PET-MAD-S 1.6 (machine-learned potential) gives Ga4B2As5Sb (P3m1) an elastic tensor component C44 of 45.78 GPa, a Poisson's ratio (Hill) of 0.217, a Vickers hardness predicted by an empirical model of 8.135 GPa, an isotropic aggregate VP of 5.254 km/s, a transverse sound velocity vt of the polycrystalline aggregate of 3.157 km/s and an elastic-constant Debye temperature TD of 380.5 K.
r2SCAN predicts that ScRhGa5 (P4/mmm) has a lattice parameter a of 4.207 Å, a cell parameter along the c axis of 6.640 Å, a density of 7.016 g/cm³ and an average nearest-neighbour interatomic distance of 2.611 Å.
HSE06 predicts that Sc3CoPt2 (P4/mmm) has a lowest optical phonon frequency at Γ (imaginary shown as negative) of 77.74 1/cm.
r2SCAN+D3(BJ) predicts that InAl2Se3 (C2/m) (remark: without LO-TO splitting) has a highest Γ-point phonon frequency of 446 1/cm.
r2SCAN gives MgZnGeS4 (I-4) (ε_[110] = +1.2%, uniaxial) (remark: without LO-TO splitting) a highest Γ-point phonon frequency of 385 1/cm.
optB86b-vdW gives Au3In (Pm-3m) a formation energy from the elements of -0.10 eV/atom.
TASK gives InAlSe3 (R32) (using the InAlS3 cell parameters) a calculated energy gap of 2.09 eV.
optB86b-vdW gives Mg2Hf4CN (P-3m1) an average volume per atom of 17.6 Å³/atom.
HSE06 predicts that Zr8LiPdAg2 (I4/mmm) has an electronic density of states near the Fermi level (within about 0.4 eV) of 0.482 states/eV per atom, an ω_max(Γ) of the simulation cell of 411.7 1/cm and a mixing enthalpy with respect to P4/mmm Zr4PdAg and P4/mmm Zr4LiAg of -10.77 meV/atom.
PBEsol gives LuWO4 (P2/c) an average volume per atom of 11.7 Å³/atom.
r2SCAN predicts that Li2AgBiCl6 (R3) has an electron effective mass m* of 0.84 mₑ.
PBEsol predicts that Mg2SnGeN4 (Pmn21) (-0.5% uniaxial strain along [100]) (remark: without LO-TO splitting) has a highest Γ-point phonon frequency of 712 1/cm.
DD-RSH-CAM gives CaTe (calcium telluride) (Pmmn) a calculated energy gap of 4.42 eV. Measurements on CaTe (Fm-3m) find an optical gap of 4.1 eV.
PBEsol gives BaCaBiPO6 (R3) an elastic-constant Debye temperature TD of 399.0 K.
rVV10 predicts that TiTaS3Se (P3m1) has an elastic tensor component C33 of 50.18 GPa, an elastic tensor component C44 of 13.06 GPa and a Poisson's ratio (Hill) of 0.245.
r2SCAN+SOC predicts that TaWRu4Rh2 (C2/m) has an average volume per atom of 14.3 Å³/atom.